When a Fe2Ni(100) slab [C2/m, monoclinic] (6.1 Å film) is calculated with DFT-PBEsol, the net moment is 1.99 μB per atom.
When TiAl2GaO6 [R3, rhombohedral] is calculated with RPBE, the net moment is 0.10 μB per atom.
When the (11-20) face of VSe (vanadium monoselenide) [P63/mmc, hexagonal] (5.5 Å film) is calculated with HSE03 (remark: not the ground state), the net moment is 0.35 μB per atom.
We ran LAK on a sheet of Cr2AsPS8 and found that its net moment is 0.50 μB per atom.
When a CoCu2(110) slab [I4/mmm, tetragonal] (8.7 Å film) is calculated with RPBE, the net moment is 0.56 μB per atom.
When an IrCoNiCu(110) slab [Pmm2, orthorhombic] (4.2 Å film) is calculated with DFT-PBE, the net moment is 0.77 μB per atom.
We ran PBE+D3(BJ) on a sheet of TiVTe4 [P2/m, monoclinic] (1 layer) and found that its net moment is 0.22 μB per atom.
When Fe2Ni3 [R-3m, rhombohedral] is calculated with DFT-PBEsol, the net moment is 1.37 μB per atom. Measurements on Fe0.4Ni0.6 (alloy, Fm-3m) find a saturation moment per atom of 1.5 μB (magnetisation).
When the (11-20) face of CuFeSe2 (copper iron selenide) [P3m1, trigonal] (3.9 Å film) is calculated with DFT-PBE (remark: doubtful), the net moment is 0.76 μB per atom.
We ran vdW-DF-cx on PdNi5 [P2/m, monoclinic] and found that its net moment is 0.59 μB per atom.
We ran DFT (LDA) on an AlFe(110) slab [Pm-3m, cubic] (6.0 Å film) and found that its net moment is 0.71 μB per atom.
We ran DFT (r2SCAN) on the (110) surface of B2 CoFe [Pm-3m] (7.9 Å film) and found that its net moment is 2.32 μB per atom.
When the (010) surface of FeCoB [Ima2] (7.5 Å film) is calculated with DFT-PBE, the net moment is 1.08 μB per atom.
When a sheet of FeNbO2Se2 [P2/m, monoclinic] (2 layers) is calculated with rev-vdW-DF2, the net moment is 0.47 μB per atom.
We ran DFT (LDA) on a MnNiAl2(110) slab [P4/mmm, tetragonal] (4.0 Å film) and found that its net moment is 0.77 μB per atom.
When NaLiMnTa3O8 [R3m, rhombohedral] is calculated with DFT-PBEsol, the net moment is 0.15 μB per atom.
When Ta2Cr3NbC6 [Pmmm, orthorhombic] is calculated with rSCAN, the net moment is 0.40 μB per atom.
When FeCoPd2 [Pmmm, orthorhombic] is calculated with DFT-PBE, the net moment is 1.40 μB per atom.
When a Fe2CoNi(110) slab [P4/mmm, tetragonal] (6.0 Å film) is calculated with DFT (r2SCAN), the net moment is 2.12 μB per atom.
When L12 NiPd3 is calculated with DFT-PBE, the net moment is 0.33 μB per atom.
When a Co2Sb(100) slab [P4/nmm, tetragonal] (7.4 Å film) is calculated with DFT-PBEsol, the net moment is 0.74 μB per atom.
When CaMg9FeCo [P-6m2, hexagonal] is calculated with revPBE, the net moment is 0.25 μB per atom.
We ran DFT-PBEsol on RbFe2As2 [I4/mmm, tetragonal] and found that its net moment is 0.32 μB per atom.
We ran DFT-PBEsol on Mn3FePt5Ni7 [P2, monoclinic] and found that its net moment is 1.16 μB per atom.
We ran DFT (LDA) on TiRhCl6 [C2, monoclinic] and found that its net moment is 0.12 μB per atom.
When a Mn2CoNi(110) slab [P4/mmm, tetragonal] (4.0 Å film) is calculated with DFT (LDA), the net moment is 2.25 μB per atom.
We ran DFT-PBE on a (0001) film of Fe3Co2 (about 8 Å thick ({111} on the underlying cubic axes), with Mn for the outermost Co) and found that its net moment is 2.70 μB per atom.
When the (101) face of Fe2B (diiron boride) [I4/mcm, tetragonal] (8.0 Å film) is calculated with DFT (r2SCAN), the net moment is 1.59 μB per atom.
We ran DFT (LDA) on SrCaVTaO6 [Pmmm, orthorhombic] and found that its net moment is 0.18 μB per atom.
We ran DFT-PBE on NaLiMgMn3O8 [R3m] and found that its net moment is 0.64 μB per atom.
We ran PBE+D3(BJ) on a sheet of MnBi2Te4 [R-3m, rhombohedral] (1 layer) and found that its net moment is 0.71 μB per atom.
We ran PBE+D3(BJ) on CeTe3 (cerium tritelluride) [Cmcm, orthorhombic] and found that its net moment is 0.17 μB per atom.